First-principles data

At the r2SCAN+rVV10 level, the sodium magnesium scandium bromide NaMgScBr6 [Fdd2, orthorhombic] shows a net magnetic moment μ of 0.00 Bohr magnetons per atom.

At the r2SCAN+rVV10 level, La2Ni2Cd intermetallic [Cmmm, orthorhombic] shows an atomic volume of 22.6 Å3/atom.

At the PBEsol level, HfO2: monoclinic HfO2 with 1 O and 2 Ta added, and 2 Hf removed, in charge state +1, structure 8c9865 shows an energy difference ΔE with respect to the starting configuration of 0.00 eV.

At the DFT (r2SCAN) level, BaSi2B2O8 [Pnma] shows a calculated lowest direct bandgap of 6.39 eV.

At the Golden-rule ionisation rates on PBE orbitals with energies corrected to HSE06 level, a 2H-AlGaN2 voltage-blocking layer 5 µm thick with 1.2e16 cm-3 doping shows an ionization threshold energy of holes of 5.57 eV.

According to DFT-PBEsol, NaCaSb3O9 [R-3] has a formation energy of -1.84 eV/atom.

At the r2SCAN+rVV10 level, MgPd2Tl intermetallic [Fm-3m, cubic] shows a net magnetic moment μ of 0.00 Bohr magnetons per atom.

According to hybrid DFT (HSE06), the lithium copper indium selenide LiCuIn2Se4 [I-4, tetragonal] has a calculated band-gap energy of 1.57 eV. When LiCuIn2Se4 (alloy, I-42d) is measured, the band gap is 1.5 eV.

According to HSE06+D3, the copper aluminum selenide CuAlSe2 [Pmc21, orthorhombic] has a calculated lowest direct bandgap of 2.22 eV, a ρ of 4.92 g/cm^3 and an energy relative to competing phases of 13 meV per atom. Experiment gives CuAlSe2 (I-42d) a band gap of 2.67 eV (direct). Experiment gives CuAlSe2 (chalcopyrite, I-42d) a density of 4.7 g/cm³.

According to PBEsol, Al2O3: the α-Al2O3(0001) surface with 1 O and 3 H added, structure 231c74 has an energy difference ΔE with respect to the starting configuration of -2.88 eV.

According to DFT (r2SCAN), a neutral Ag-site vacancy (V_Ag) in silver gold sulfide Ag2Au3S5 [C2/m, monoclinic] has a total magnetic moment change ΔM upon vacancy formation of 0.00 Bohr magnetons.

According to DFT-PBE, the actinium palladium bismuth telluride AcPdBiTe [P4/nmm, tetragonal] has a formation energy of -0.93 eV/atom.

At the r2SCAN level, GaAs:Mg ([Mg] = 10^17.9 cm⁻³, growth temperature 750 °C, anion share 0.5) shows a log₁₀ of the hole density in cm⁻³ of 17.85 and a dopant chemical potential relative to saturation of -0.541 eV.

According to DFT (r2SCAN), β-Li2BeSiO4 has a r2SCAN electronic dielectric constant of 2.67.

At the r2SCAN+rVV10 level, RbNaRu3As3 [P4mm] shows a formation energy of -0.43 eV/atom.

According to r2SCAN+U+rVV10, HgFe12O13Cl12 [P-1, triclinic] (remark: the magnetic order is undecided) has a net magnetic moment μ of 0.26 Bohr magnetons per atom.

According to hybrid DFT (HSE06), NaAs4O6Br [R3m] has a calculated band-gap energy of 4.31 eV.

According to DFT-PBEsol, the Zn recoil in GaN under +0.8% strain has a Frenkel energy of 7.83 eV and a relaxation volume of the defect pair of 12.8 Å3.

According to DFT (r2SCAN), a (111)-oriented surface of rhodium boride RhB [Cmcm, orthorhombic] has an E_surf of 1.77 J m-2.

According to hybrid DFT (HSE06), BeUO4 [Cmcm] has a calculated lowest direct bandgap of 3.77 eV.

According to DFT (r2SCAN), Ti3B6H [P31m] has a net magnetic moment μ of 0.00 Bohr magnetons per atom.

According to hybrid DFT (HSE06), Ba5P3Cl [P63/mcm, hexagonal] has a calculated band-gap energy of 1.08 eV.

According to r2SCAN+rVV10, a (110)-oriented tetragonal rutile SnO2 surface has a VBM depth below vacuum of 7.69 eV. In the lab, SnO2 (rutile, P42/mnm) shows an ionisation energy of 8.5 eV.

At the DFT (r2SCAN) level, Rb2B2As2O7 [R-3m, rhombohedral] shows a formation energy of -2.01 eV/atom.